Computed values

## OSn (#64)
HSE06@PBE results
calculated VBM–CBM gap: 2.09 eV
observed: OSn (P4/nmm): band gap 0.7 eV

## Bi2GeTe4, isolated sheet
HSE06@PBE results
remark: doubtful
ionization energy: 5.35 eV

## Fe5Mn (#164)
GGA-PBEsol results
near-Fermi-level density of states (DOS, window half-width ≈ 0.2 eV): 1.067 states/eV per atom
spin polarization ratio near the Fermi energy: 45.31 %
largest local magnetic moment (spin contribution): 2.098 μB

## CuPt-ordered In2AsSb (R3m)
PET-MAD-S 1.6 (machine-learned potential) results
average volume per atom: 31.6 Å³ per atom

## CrSSe, sheet
MS2 results
remark: doubtful
WF: 6.04 eV

## rutile GeO2 (P42/mnm)
GGA-PBE results
remark: doubtful: it includes the strain energy of another functional's geometry
energy relative to the P41212 phase: 10.98 meV/atom

## AsBi5Se3Te3 (#156), under biaxial strain of +1% in the (0001) plane
GFN1-xTB (tight binding) results
average volume per atom: 27.7 Å³ per atom

## cubic perovskite O3SrTi, uniaxial strain ∥ [111]: -4.5%
DFT-LDA results
remark: doubtful
static dielectric constant: 373.7
observed: unstrained O3SrTi (cubic, Pm-3m): static permittivity 320 (298 K)

## Al5B2P7 (#44), under biaxial strain of +1.5% in the (001) plane
mBJ results
conduction-band effective mass: 0.41 m₀

## Li2PbSn (#123), uniaxial strain ∥ [110]: +3%
vdW-DF-cx results
remark: without LO-TO splitting
ω_max(Γ): 317 cm-1

## FePd (#166), under biaxial strain of -1% in the (0001) plane
GGA-PBEsol results
out-of-plane strain ε_⊥ for the (0001) orientation: 0.699 %

## AlCu (#187), uniaxial strain ∥ [1-100]: +2%
GGA-PBEsol results
average Poisson strain: -0.622 %

## HfIrO8Ru2 (#12), uniaxial strain ∥ [100]: +2.4%
MACE-MPA-0 (machine-learned potential) results
average volume per atom: 11.5 Å³ per atom

## C4Si3Ta (#156)
GFN1-xTB (tight binding) results
average volume per atom: 11.9 Å³ per atom

## LuO7ScSi2 (#15), C2-ordered, unlike-pair fraction 33%
SevenNet-0 (machine-learned potential) results
bulk modulus B_0: 152 GPa

## ordered MoSe0.25Te1.75 (#156), under biaxial strain of +1.5% in the (0001) plane
GGA-PBE results
remark: doubtful: the gap is so narrow that the bands may be inverted
conduction-band effective mass: 0.77 m₀